First-principles data

compound, symmetry, case, theory, remark, result, lab value
half-Heusler BiHfRh, -, -, N12, -, lowest q = 0 optical phonon frequency ν_opt (minus sign if imaginary) 139.8 cm⁻¹, -
PbTe (lead(II) telluride), No. 194, "+1.6% uniaxial strain along [11-20], other dimensions held", DFT-r2SCAN, -, lowest q = 0 optical phonon frequency ν_opt (minus sign if imaginary) -34.99 cm⁻¹, -
PbRh₄Si₃Y₄, No. 107, -, DFT-HSE06, -, lowest q = 0 optical phonon frequency ν_opt (minus sign if imaginary) 81.00 cm⁻¹, -
Cu₃Ga₂Zn, No. 123, on the lattice of Ir3ZnGa2, DFT-PBEsol, -, lowest q = 0 optical phonon frequency ν_opt (minus sign if imaginary) 64.60 cm⁻¹, -
SrSnO₃ (strontium tin oxide), No. 148, -, DFT-r2SCAN, -, "lowest q = 0 optical phonon frequency ν_opt (minus sign if imaginary) 133.8 cm⁻¹; lattice thermal conductivity at 300 K, averaged over x, y and z 7.064 W m-1 K-1; lattice thermal conductivity κ⊥ (normal to c) at 300 K 7.651 W m-1 K-1; c-axis phonon thermal conductivity κph at T = 300 K 5.891 W m-1 K-1; average lattice thermal conductivity of the isotopically pure crystal at 300 K 7.101 W m-1 K-1", "SrSnO3 (Pnma): thermal conductivity 4.5 W/(m K) (polycrystal, 295 K)"
PRb₃Te₄, No. 217, -, SevenNet-l3i5 (machine-learned potential), -, lowest q = 0 optical phonon frequency ν_opt (minus sign if imaginary) 19.52 cm⁻¹, -
LiNi₂Si, No. 225, -, PET-OMat-S (machine-learned potential), -, lowest q = 0 optical phonon frequency ν_opt (minus sign if imaginary) 199.0 cm⁻¹, -
AsCdPSn, No. 160, -, PET-OMAD-S (machine-learned potential), "metallic, and in good metals electrons carry most of the heat; the lattice part leaves out scattering by electrons, so may be too high", "lowest q = 0 optical phonon frequency ν_opt (minus sign if imaginary) 44.74 cm⁻¹; lattice thermal conductivity at 300 K, averaged over x, y and z 8.452 W m-1 K-1; lattice thermal conductivity κ⊥ (normal to c) at 300 K 10.04 W m-1 K-1; c-axis phonon thermal conductivity κph at T = 300 K 5.287 W m-1 K-1; average lattice thermal conductivity of the isotopically pure crystal at 300 K 8.668 W m-1 K-1", -
Ca3CuAl3Ge2, P-62m, -, DFT-PBEsol, -, lowest q = 0 optical phonon frequency ν_opt (minus sign if imaginary) 116.5 cm⁻¹; phonon-induced electrical resistivity parallel to the basal plane at 300 K 30.12 μΩ-cm; e-ph resistivity at 300 K (I ∥ c) 30.93 μΩ-cm; λe-ph 0.216; electron mean free path at 300 K 12.79 nm, -
PdNiBi, P-62m, -, DFT-PBEsol, -, lowest q = 0 optical phonon frequency ν_opt (minus sign if imaginary) 24.91 cm⁻¹, -
ZnWO4, P2/c, "+2.4% uniaxial strain along [001], other dimensions held", DFT-r2SCAN, -, "lowest q = 0 optical phonon frequency ν_opt (minus sign if imaginary) 79.36 cm⁻¹; relative permittivity εr (electronic contribution, averaged over directions) 4.883; long-wavelength index of refraction (isotropic average) 2.210", "unstrained ZnWO4 (P2/c): refractive index 2.19 (single crystal, at 633 nm)"
GaAlBN3, Imm2, -, PET-MAD-S 1.6 (machine-learned potential), -, "lowest q = 0 optical phonon frequency ν_opt (minus sign if imaginary) 215.6 cm⁻¹; lattice thermal conductivity at 300 K, averaged over x, y and z 44.94 W m-1 K-1; average lattice thermal conductivity of the isotopically pure crystal at 300 K 46.56 W m-1 K-1", -
Ti3Pd5, P4/mmm, -1.6% biaxial strain in the (110) plane, PET-MAD-S 1.6 (machine-learned potential), -, lowest q = 0 optical phonon frequency ν_opt (minus sign if imaginary) 59.82 cm⁻¹, -
Sc2ZrAlC, P4/mmm, -, MACE-MPA-0 (machine-learned potential), -, lowest q = 0 optical phonon frequency ν_opt (minus sign if imaginary) 121.3 cm⁻¹, -
Al₃As₂Bi₅In₄, No. 160, on the lattice of In4Al3As2Sb5, PET-OMat-S (machine-learned potential), -, lowest q = 0 optical phonon frequency ν_opt (minus sign if imaginary) 13.32 cm⁻¹, -
ordered Ga₀.₇₅Al₀.₂₅P₀.₂₅Sb₀.₇₅, No. 8, -1% biaxial strain in the (010) plane, DFT-PBEsol, -, lowest q = 0 optical phonon frequency ν_opt (minus sign if imaginary) 43.95 cm⁻¹, -
Al₃CuGe₂Zr₃, No. 189, -, DFT-PBEsol, -, lowest q = 0 optical phonon frequency ν_opt (minus sign if imaginary) 121.3 cm⁻¹, -
ordered Mg₀.₂₅Zn₀.₂₅Hg₀.₅S, No. 121, on the lattice of MgCdHg2S4, HISS, -, lowest q = 0 optical phonon frequency ν_opt (minus sign if imaginary) 38.34 cm⁻¹, -
VPt, P4/mmm, +3% biaxial strain in the (100) plane, MEAM (force field), -, lowest q = 0 optical phonon frequency ν_opt (minus sign if imaginary) 138.9 cm⁻¹, -
O₄PtRu, No. 65, at 6 GPa, DFT-r2SCAN, doubtful, lowest q = 0 optical phonon frequency ν_opt (minus sign if imaginary) 99.82 cm⁻¹, -
CsNaTe, No. 187, -, DFT-PBEsol, -, "lowest q = 0 optical phonon frequency ν_opt (minus sign if imaginary) 47.13 cm⁻¹; lattice thermal conductivity at 300 K, averaged over x, y and z 0.609 W m-1 K-1; lattice thermal conductivity κ⊥ (normal to c) at 300 K 0.636 W m-1 K-1; c-axis phonon thermal conductivity κph at T = 300 K 0.554 W m-1 K-1; average lattice thermal conductivity of the isotopically pure crystal at 300 K 0.610 W m-1 K-1; relative permittivity εr (electronic contribution, averaged over directions) 4.383", -
AlCuLiSc, No. 216, -, HSE12s, -, lowest q = 0 optical phonon frequency ν_opt (minus sign if imaginary) 189.4 cm⁻¹, -
As₂BaMgSr, No. 36, -, r²SCAN+D3(BJ)-ATM, -, "lowest q = 0 optical phonon frequency ν_opt (minus sign if imaginary) 64.27 cm⁻¹; relative permittivity εr (electronic contribution, averaged over directions) 7.753; long-wavelength index of refraction (isotropic average) 2.784", -
Al₂BGa₃P₆, No. 156, on the lattice of Ga3Al2BAs6, DFT-r2SCAN, -, lowest q = 0 optical phonon frequency ν_opt (minus sign if imaginary) 58.66 cm⁻¹, -